Calculated properties

Calculations on CuNb2O6 (P-1, #2) with MACE-MPA-0 (machine-learned potential) (remark: not the ground state) yield a volume of 13.0 Å³/atom. In the lab, CuNb2O6 (Pbcn) shows a volume of 11.26 Å³/atom (diffraction).

Calculations on a (110)-oriented surface of Sr2OsH6 (Fm-3m, #225) (film thickness 10.7 Å) with TASK yield an EA of 0.37 eV.

Calculations on bromine replacing oxygen (BrO) (next to 1 W) in monoclinic MgWO4 (1/16 substitution) with MS0 yield a theoretical widest band gap in the vicinity of the Fermi level of 2.539 eV and a theoretical energy separation between the highest filled and lowest empty states of 0.671 eV. In the lab, MgWO4 (P2/c) shows an optical gap of 4.17 eV (at an unstated temperature, by ultraviolet–visible spectroscopy, on a sample made by solid-state reaction).

With DFT-r2SCAN, we obtain for FrCsKNbO4 (I-4) an electron effective mass of 0.49 m_e.

Calculations on the (110) surface of Cs2NaCrF6 (Fm-3m) (9.2 Å film) with DFT-r2SCAN yield an E_surf of 0.44 J/m2.

Calculations on a (110)-oriented surface of Sc4ZrRh5 (P4/mmm, #123) (film thickness 9.1 Å) with DFT-HSE06 (remark: doubtful: it includes the strain energy of another functional's geometry) yield an E_surf of 1.73 J/m2.

With PBEsol+D3(BJ), we obtain for NaSrLaF6 (P3, #143) a theoretical widest band gap in the vicinity of the Fermi level of 6.762 eV and a theoretical energy separation between the highest filled and lowest empty states of 6.762 eV.

Calculations on Mo substituting for Sr in SrCu2O3 (Cmmm) (1 in 6) with DFT-PBEsol yield a cell parameter a of 3.937 Å, a length of lattice vector b of 11.29 Å, a length of lattice vector c of 3.365 Å, a ⟨dNN⟩ (dopant site, 8-fold coordination) of 2.204 Å and a relative change in volume per atom of -4.232 %.